Computed values

Task: estimate the PBEsol result for C40 Ge2Ta (compare: mixture).
Answer: volume V from the PBE functional revised for solids (PBEsol) 15.81 Å³ per atom and PBEsol formation energy -0.322 eV per atom
In the lab, Ge2Ta (P6222) shows a volume of 15.79 Å³/atom (diffraction).

Task: estimate the PBEsol result for BiLaSn (Cmcm, orthorhombic) (compare: elements).
Answer: volume V from the PBE functional revised for solids (PBEsol) 30.05 Å³ per atom and PBEsol formation energy -0.776 eV per atom

Task: estimate the PBEsol result for HfN6Zr5 (C2/m, monoclinic) (compare: mixture).
Answer: volume V from the PBE functional revised for solids (PBEsol) 11.73 Å³ per atom and PBEsol formation energy -1.927 eV per atom

Q: What does PBEsol give for BSc3Sn (Pm-3m, cubic) (compare: elements)?
A: The volume V from the PBE functional revised for solids (PBEsol) is 19.49 Å³ per atom and the PBEsol formation energy is -0.639 eV per atom.
In experiments on it, the volume is 19.10 Å³/atom (diffraction).

Task: estimate the PBEsol result for In4Mo (Im-3m, cubic) (compare: elements).
Answer: volume V from the PBE functional revised for solids (PBEsol) 25.15 Å³ per atom and PBEsol formation energy 0.034 eV per atom

Task: estimate the PBEsol result for In2Mg2Se5 (P-3m1, trigonal) (compare: mixture).
Answer: volume V from the PBE functional revised for solids (PBEsol) 25.57 Å³ per atom and PBEsol formation energy -0.834 eV per atom